Task: estimate the PBE result for beta-tin (I41/amd) ((001) biaxial strain, ε = +1%).
Answer: calculated band gap E_g 0.00 eV
Measurements on unstrained Sn (I41/amd) find a band gap of 0 eV (a metal, no gap).

Task: estimate the HSE06@PBE result for cubic lanthanum aluminate (Pm-3m).
Answer: calculated band gap E_g 5.17 eV
As measured, LaAlO3 (amorphous) has a band gap of 5.6 eV.

Task: estimate the vdW-DF-C09 result for In8P5As2Sb (R3m).
Answer: V/N 27.7 Å3/atom

Task: estimate the r²SCAN result for Mn2Li4O5 (Fddd).
Answer: magnetization M 0.00 μB/atom